With Boltzmann equation in r2SCAN, we obtain for Rb2SnP2 (space group No. 72) (temperature: 300) a mean lattice thermal conductivity in r2SCAN at 300 K of 0.93 W/(m K). Calculations on Na2LiAlF6 (space group No. 73) with r2SCAN, of the electrons alone, at long wavelengths yield a birefringence of 0.001 and a refractive index of 1.349. With phonons alone in r2SCAN, at 300 K, we obtain for HoBeSi (space group No. 194) a mean free path of electrons at 300 K in r2SCAN of 9.2 nm. With DD-RSH-CAM with spin-orbit coupling, we obtain for CsAgCl2 (space group No. 63) a calculated excess of the least direct gap over the band gap by DD-RSH-CAM of 0.43 eV. Calculations on zircon-type TaBO4 with r2SCAN+rVV10 yield a lowest optical vibration of 155 cm⁻¹, a highest vibration at Γ, with the longitudinal shift of 1171 cm⁻¹, a total width of the hyperbolic ranges of 452 cm⁻¹ and a lowest polar vibration of 296 cm⁻¹. With optB86b-vdW, we obtain for Ge2Sb2Se3S2 (space group No. 164) a volume of 23.9 Å³/atom. Calculations on Tc6IrSi (space group No. 187) with r2SCAN meta-GGA yield a density of 12.04 g/cm³, an energy above competing phases of 84 meV/atom, a cohesive energy of 6.37 eV/atom and a states at Fermi level of 0.74 per eV per atom. With DFT (PBEsol), we obtain for In2Se2S (space group No. 9) a formation energy of -0.50 eV/atom. Calculations on CaAu2 (space group I4/mmm) with DFT (PBEsol) yield a volume of 21.7 Å³/atom. In experiments on CaAu2 (Imma), the volume is 21.88 Å³/atom (diffraction). Calculations on Cs3Nb2Cl15 (space group No. 2) with r2SCAN+rVV10 yield a net magnetic moment of 0.00 μB/atom. Calculations on Cs3Mn2GeCl9 (space group No. 194) with r2SCAN+rVV10 yield a largest atomic moment of 4.38 μB, a magnetisation of 0.00 T and a lead of parallel spins over the best other order of -21 meV per magnetic atom. With a relaxation time of 10 fs in r2SCAN with spin-orbit coupling, we obtain for CsAuTe (space group No. 51) (temperature: 600, doping: 20) a peak power factor with electrons at 600 K for 10 fs of 9.2 μW/(cm K²) and a peak power factor with holes at 600 K for 10 fs of 12.3 μW/(cm K²).